DFT results

Al₃NSb₂ (I4̄m2, #119) (on the lattice of Al3NAs2) was studied in DFT-PBE, where its density of states within about 0.2 eV of the Fermi level equals 0.201 states/eV per atom. Within DFT-r2SCAN, TlAlPAs (P3m1) (on the lattice of InAlPAs) is found to have a bulk modulus of 75 GPa. InGaN2 (P4/mmm) was studied in PW91, where its volume equals 12 Å³ per atom. Within DFT-PBEsol, SSm (Fm3̄m, #225) (-1% uniaxial strain along [110]) is found to have a volume of 23 Å³ per atom. As measured, unstrained SSm (Fm-3m) has a volume of 23.15 Å³/atom (diffraction).